First-principles data

Task: estimate the PET-OMAD-S (machine-learned potential) result for NbSi5C3Ge3 (space group P3m1).
Answer: E_f 0.3 eV/atom

Experiment gives Ti2N (I41/amd) a volume of 12.58 Å³/atom (diffraction).
Q: What does r²SCAN give for delta′-Ti2N (space group I41/amd)?
A: The average volume per atom is 13 Å³ per atom.

Task: estimate the TPSS result for In2AlPAs2 (space group Cm).
Answer: computed VBM–CBM gap 0.7 eV

Task: estimate the PET-OMAD-S (machine-learned potential) result for ScTi6Ta (space group P-6m2).
Answer: elastic stiffness constant C44 32.03 GPa

Task: estimate the r²SCAN+D3(BJ) result for SnF2Br2 (space group Cmmm) (+2.4% biaxial strain in the (010) plane, other dimensions held).
Answer: mean NN distance 2.257 Å, distance from tin to the closest atom in its first coordination shell 2.137 Å and first-shell Sn bond distance (max.) 2.139 Å

Task: estimate the LDA result for Ge2SiN4 (space group I-42d) (-2.25% (100) biaxial strain).
Answer: strain energy per atom 9.838 meV atom⁻¹ and mean in-plane stress σ∥ (positive = tensile) -6.630 GPa

Q: What does LDA give for tin ditelluride (space group Fd-3m) (+3% equibiaxial strain in (001), other strain components zero)?
A: The mean NN distance is 2.957 Å, the distance from tellurium to the closest atom in its first coordination shell is 2.957 Å and the first-shell Te bond distance (max.) is 2.972 Å.

Q: What does MACE-MPA-0 (machine-learned potential) give for WTiO4 (space group Cmmm) (remark: doubtful: it relaxed to a cell whose proportions differ from the given one's by over 8%; without LO-TO splitting)?
A: The ω_max(Γ) is 666 cm-1.

Task: estimate the PBE+D3(BJ) result for WMoSSe3 (space group P3m1) (+1% (0001) biaxial strain).
Answer: computed Eg^dir 1.364 eV

Q: What does LDA give for PdNi3Ge4 (space group Pm) (pressure: 10 GPa)?
A: The Fermi-level density of states is 0.248 states/eV per atom.

Q: What does PBE give for ScAlTe2H2 (space group Pmm2) (pressure: 16 GPa)?
A: The average volume per atom is 14 Å³ per atom.

Task: estimate the SevenNet-0 (machine-learned potential) result for BaPbZrSnO6 (space group P4mm).
Answer: average volume per atom 15 Å³ per atom

Q: What does PET-MAD-S 1.6 (machine-learned potential) give for TiNbSi2 (space group Immm) (-3.6% [010] uniaxial strain, lateral dimensions fixed) (remark: without LO-TO splitting)?
A: The ω_max(Γ) is 383 cm-1.

Task: estimate the r²SCAN result for Ga5AlAs6 (space group R3) (+1.2% (0001) biaxial strain).
Answer: computed VBM–CBM gap 0.9 eV

Q: What does PBE give for BaAlGe (space group P-6m2) (+2.25% biaxial strain in the (0001) plane)?
A: The strain perpendicular to the (0001) plane is -1.292 %.

Task: estimate the PET-OMat-S (machine-learned potential) result for manganese selenide (space group P6_3/mmc) (remark: not the ground state; without LO-TO splitting).
Answer: ω_max(Γ) 185 cm-1